DFT results

[r2SCAN+D4] 2H-SiC, biaxially strained by +1.6% in the (11-20) plane: calculated smallest direct gap = 4.475 eV; vs expt.: unstrained SiC (3C, F-43m): smallest direct gap 6.0 eV (298 K)
[GW (G0W0 from PBE)] wurtzite BP, uniaxial [0001] strain of +2%: calculated smallest direct gap = 3.650 eV; vs expt.: BP (F-43m): smallest direct gap 4.25 eV (film, photo- and electroreflectance)
[DFT (r2SCAN)] HfWCN (P3m1): resistivity times mean free path, ρλ (in the basal plane) = 10.78 10⁻¹⁶ Ω m², resistivity times mean free path, ρλ (along c) = 128.1 10⁻¹⁶ Ω m²
[DFT (PBE)] zinc-blende CdSe (F-43m): volume = 29.8 Å³ per atom; vs expt.: CdSe (P63mc): volume 28.05 Å³/atom (diffraction)
[DFT (PBEsol)] SrGaSiH (No. 156): elastic constant C44 = 44.18 GPa, highest zone-centre vibration of the computed cell = 1109 cm⁻¹, Poisson's ratio (Hill average) = 0.180, longitudinal speed of sound in a polycrystal = 5.202 km/s, transverse speed of sound in a polycrystal = 3.250 km/s, elastic Debye temperature = 406.1 K
[vdW-DF-cx] HfPtSi (No. 216), biaxially strained by -0.75% in the (111) plane: calculated smallest direct gap = 2.066 eV
[PET-OMat-S (machine-learned potential)] Ga2AlPAs2 (No. 119): lowest optical phonon at the zone centre (negative if imaginary) = 78.76 cm⁻¹
[DFT (PBEsol)] rutile SnO2 (No. 136): lattice constant a = 4.773 Å, lattice constant c = 3.216 Å, density = 6.830 g/cm³, mean distance to the nearest neighbour = 2.067 Å, mean distance from Sn to its 6 nearest neighbours = 2.071 Å; vs expt.: a = 4.74, c = 3.187 Å (powder, room-temperature XRD), density 7 g/cm³ (cassiterite, synthetic)